Simulation summary

1. C4O6 (space group #14): HSE06+D3(BJ) (remark: without LO-TO splitting) maximum zone-center phonon frequency (no LO-TO splitting) 1965 cm⁻¹
2. Cs2TeI4 (space group #139): DFT-r2SCAN (remark: without LO-TO splitting) maximum zone-center phonon frequency (no LO-TO splitting) 125 cm⁻¹
3. Cu2Bi2O2SSe (space group P4mm), +2.4% uniaxial strain along [001], other dimensions held: r2SCAN+D3(BJ) (remark: without LO-TO splitting) maximum zone-center phonon frequency (no LO-TO splitting) 436 cm⁻¹
4. NaInSnF6 (space group #149), -0.5% biaxial strain in the (0001) plane: SevenNet-0 (machine-learned potential) (remark: without LO-TO splitting) maximum zone-center phonon frequency (no LO-TO splitting) 511 cm⁻¹
5. barium digermanide (space group #164), on the lattice of BaSi2: MACE-MPA-0 (machine-learned potential) (remark: without LO-TO splitting) maximum zone-center phonon frequency (no LO-TO splitting) 216 cm⁻¹
6. RhAg2CuAl4 (space group #156): DFT-HSE06 (remark: without LO-TO splitting) maximum zone-center phonon frequency (no LO-TO splitting) 353 cm⁻¹
7. Nb3VC2N2 (space group Pmm2): PET-OMat-S (machine-learned potential) (remark: without LO-TO splitting) maximum zone-center phonon frequency (no LO-TO splitting) 704 cm⁻¹
8. Hf3TiCN3 (space group #221): PET-OMAD-S (machine-learned potential) (remark: without LO-TO splitting) maximum zone-center phonon frequency (no LO-TO splitting) 615 cm⁻¹
9. LaIrAs (space group #109), +1% biaxial strain in the (100) plane: DFT-PBEsol (remark: without LO-TO splitting) maximum zone-center phonon frequency (no LO-TO splitting) 246 cm⁻¹
10. MgMnCo2 (space group P4/mmm), -1.5% biaxial strain in the (001) plane: HSE03 (remark: doubtful: it relaxed to a cell whose proportions differ from the given one's by over 8%; without LO-TO splitting) maximum zone-center phonon frequency (no LO-TO splitting) 251 cm⁻¹
11. ordered Cd0.75Zn0.25Se (space group #160), at 2 GPa: DFT-r2SCAN (remark: without LO-TO splitting) maximum zone-center phonon frequency (no LO-TO splitting) 232 cm⁻¹
12. TiZr2S3Se3 (space group P3m1), on the lattice of HfZr2S3Se3: rVV10 (remark: without LO-TO splitting) maximum zone-center phonon frequency (no LO-TO splitting) 309 cm⁻¹
13. SrLaPSe (space group #160), +1.6% biaxial strain in the (0001) plane, other dimensions held: DFT-PBEsol (remark: without LO-TO splitting) maximum zone-center phonon frequency (no LO-TO splitting) 230 cm⁻¹
14. MgScTiCSn (space group #47), +1.5% uniaxial strain along [010]: HSE03 (remark: without LO-TO splitting) maximum zone-center phonon frequency (no LO-TO splitting) 587 cm⁻¹
15. EuMn2P2 (space group #164): PET-OMat-S (machine-learned potential) (remark: without LO-TO splitting) maximum zone-center phonon frequency (no LO-TO splitting) 365 cm⁻¹
16. Pb3SnSeTe3 (space group #123), +3% biaxial strain in the (001) plane: GFN1-xTB (tight binding) (remark: without LO-TO splitting) maximum zone-center phonon frequency (no LO-TO splitting) 179 cm⁻¹
17. silicon carbide (space group #24), +1% biaxial strain in the (001) plane: DFT-PBEsol (remark: without LO-TO splitting) maximum zone-center phonon frequency (no LO-TO splitting) 849 cm⁻¹ [observed: unstrained SiC (3-layer polytype, F-43m): highest zone-centre phonon 795 cm⁻¹ (Raman)]
18. NaGaAs (space group #12): PET-OMat-S (machine-learned potential) (remark: without LO-TO splitting) maximum zone-center phonon frequency (no LO-TO splitting) 238 cm⁻¹
19. NiAlAs (space group F-43m), on the lattice of NiAlP: DFT-PBEsol (remark: without LO-TO splitting) maximum zone-center phonon frequency (no LO-TO splitting) 337 cm⁻¹
20. silver iodate (space group #160): SevenNet-0+D3(BJ) (machine-learned potential) (remark: without LO-TO splitting) maximum zone-center phonon frequency (no LO-TO splitting) 707 cm⁻¹
21. Al2S2ClBr (space group #8): HSE06+D3 (remark: without LO-TO splitting) maximum zone-center phonon frequency (no LO-TO splitting) 572 cm⁻¹
22. YPd (space group #63), -2.4% uniaxial strain along [010]: MACE-MPA-0 (machine-learned potential) (remark: without LO-TO splitting) maximum zone-center phonon frequency (no LO-TO splitting) 156 cm⁻¹
23. LiCu3 (space group #221): DFT-r2SCAN (remark: without LO-TO splitting) maximum zone-center phonon frequency (no LO-TO splitting) 430 cm⁻¹
24. PbSnSSe (space group #10), -1% uniaxial strain along [100]: GAM (remark: without LO-TO splitting) maximum zone-center phonon frequency (no LO-TO splitting) 185 cm⁻¹
25. Ag2PbSnCl6 (space group R3): DFT-HSE06 (remark: without LO-TO splitting) maximum zone-center phonon frequency (no LO-TO splitting) 235 cm⁻¹
26. Cu3Si2 (space group #12): DFT-PBEsol (remark: without LO-TO splitting) maximum zone-center phonon frequency (no LO-TO splitting) 361 cm⁻¹
27. MgCdSi2P4 (space group #82), -1.2% biaxial strain in the (001) plane: DFT-HSE06 (remark: without LO-TO splitting) maximum zone-center phonon frequency (no LO-TO splitting) 495 cm⁻¹
28. ZrZnAl2 (space group #123): optB88-vdW (remark: without LO-TO splitting) maximum zone-center phonon frequency (no LO-TO splitting) 321 cm⁻¹
29. FrRbK2OI2 (space group #107): r2SCAN+D3(BJ) (remark: without LO-TO splitting) maximum zone-center phonon frequency (no LO-TO splitting) 269 cm⁻¹
30. Rb4HClBr2 (space group P2/m): optB88-vdW (remark: without LO-TO splitting) maximum zone-center phonon frequency (no LO-TO splitting) 482 cm⁻¹
31. Mg4HgSTe4 (space group #160), on the lattice of Cd4HgSTe4: PET-OMAD-S (machine-learned potential) (remark: without LO-TO splitting) maximum zone-center phonon frequency (no LO-TO splitting) 337 cm⁻¹
32. BaSe3 (space group P-421m), on the lattice of BaTe3: DFT-PBEsol (remark: without LO-TO splitting) maximum zone-center phonon frequency (no LO-TO splitting) 233 cm⁻¹